{"compound": "hexagonal KI", "space_group": "P6₃/mmc", "system": "external pressure of 1 GPa", "experimental value": "KI (rocksalt, Fm-3m) at ambient pressure: band gap = 6.0 eV", "method": "HSE06@PBE", "theoretical min. direct gap [eV]": 4.827}
{"compound": "monoclinic YLaSi₂O₇", "space_group": "C2", "method": "rSCAN", "theoretical min. direct gap [eV]": 5.410}
{"compound": "tetragonal Ba₂ZrTiO₆", "space_group": "P4/mmm", "system": "(110) plane strained biaxially by +3%, remaining dimensions unchanged", "method": "PBE0", "theoretical min. direct gap [eV]": 4.210}
{"compound": "tetragonal Ba₂ZrSnO₆", "space_group": "P4/mmm", "experimental value": "BaZr0.5Sn0.5O3 (alloy, Pm-3m): band gap = 4.2 eV (UV-vis diffuse reflectance at room temperature)", "method": "HSE06@PBE", "theoretical min. direct gap [eV]": 4.357}